Computed values

When Ru2GeSi [P4/mmm] (+2% biaxial strain in the (110) plane, other dimensions held) is calculated with revTPSS, the mean density of states in a window of roughly ±0.2 eV centred on E$_{F}$ is 0.181 states/eV per atom.

When monoclinic niobium tin telluride (NbSnTe$_{4}$) [P2/m] is calculated with DFT (LDA), the mean density of states in a window of roughly ±0.2 eV centred on E$_{F}$ is 0.475 states/eV per atom.

We ran DFT-r2SCAN on beta-dimolybdenum nitride and found that its mean density of states in a window of roughly ±0.2 eV centred on E$_{F}$ is 0.648 states/eV per atom.

When ZrNb2IrSi4 [Pm] is calculated with optB88-vdW, the mean density of states in a window of roughly ±0.2 eV centred on E$_{F}$ is 0.584 states/eV per atom.

When trigonal Fe-Pt-Ni compound FePtNi [P3m1] is calculated with revPBE, the mean density of states in a window of roughly ±0.2 eV centred on E$_{F}$ is 0.875 states/eV per atom, the average Fermi velocity is 3.977 10⁵ m/s, the spin polarisation in the vicinity of the Fermi level is -59.34 % and the maximum site-projected spin moment is 2.929 μB.

We ran DFT-PBEsol on orthorhombic tantalum niobium vanadium nitride (TaNbV$_{2}$N$_{4}$) [Pmm2] (+2% (001) biaxial strain) and found that its mean density of states in a window of roughly ±0.2 eV centred on E$_{F}$ is 0.106 states/eV per atom, its energy relative to the unstrained structure is 17.95 meV/atom and its mean biaxial stress (tension positive) is 14.84 GPa.

We ran PBE+D3(BJ) on trigonal Sn$_{2}$S$_{3}$Se [P3m1] (P = 1.5 GPa) (remark: doubtful) and found that its mean density of states in a window of roughly ±0.2 eV centred on E$_{F}$ is 0.358 states/eV per atom.

We ran DFT (LDA) on a sheet of In2Te3 and found that its mean density of states in a window of roughly ±0.2 eV centred on E$_{F}$ is 0.408 states/eV per atom.

When In4CN3 [Pm-3m] is calculated with TPSS, the mean density of states in a window of roughly ±0.2 eV centred on E$_{F}$ is 0.345 states/eV per atom.

We ran TPSS on A15 Nb3Os [Pm-3n] and found that its mean density of states in a window of roughly ±0.2 eV centred on E$_{F}$ is 0.650 states/eV per atom.

When tetragonal copper silicide (CuSi$_{2}$) [I4/mcm] is calculated with DFT-PBE, the mean density of states in a window of roughly ±0.2 eV centred on E$_{F}$ is 0.403 states/eV per atom.

When tetragonal Sr$_{2}$CuO$_{2}$I$_{2}$ [I4/mmm] (-2.4% [110] uniaxial strain) is calculated with r2SCAN+D3(BJ) (remark: doubtful), the mean density of states in a window of roughly ±0.2 eV centred on E$_{F}$ is 0.126 states/eV per atom.

When BiFeO3 [R3m] is calculated with DFT-PBEsol, the mean density of states in a window of roughly ±0.2 eV centred on E$_{F}$ is 0.564 states/eV per atom, the spin polarisation in the vicinity of the Fermi level is -58.46 %, the maximum site-projected spin moment is 2.708 μB and the energy per atom referenced to the R3c structure is 24.39 meV/atom. In experiments on BiFeO3 (R3c), the ordered moment is 3.9 μB (for Fe, give or take 0.2, including the spin that spreads onto neighbouring oxygen, at 5 K, by inelastic neutron scattering, on a single crystal).

We ran LAK on monoclinic AlBNSb [Cm] (-2.25% [010] uniaxial strain) and found that its mean density of states in a window of roughly ±0.2 eV centred on E$_{F}$ is 0.275 states/eV per atom.

We ran DFT-PBEsol on tetragonal cadmium zinc nitride (Cd$_{2}$ZnN$_{2}$) [I4/mmm] (uniaxially strained by +1.5% along [110], zero transverse strain) and found that its mean density of states in a window of roughly ±0.2 eV centred on E$_{F}$ is 0.097 states/eV per atom, its energy relative to the unstrained structure is 1.400 meV/atom and its axial stress under uniaxial loading (tensile positive) is 2.108 GPa.

When orthorhombic titanium tantalum molybdenum silicide (Ti$_{2}$TaMoSi$_{4}$) [Pmm2] is calculated with WC, the mean density of states in a window of roughly ±0.2 eV centred on E$_{F}$ is 0.436 states/eV per atom.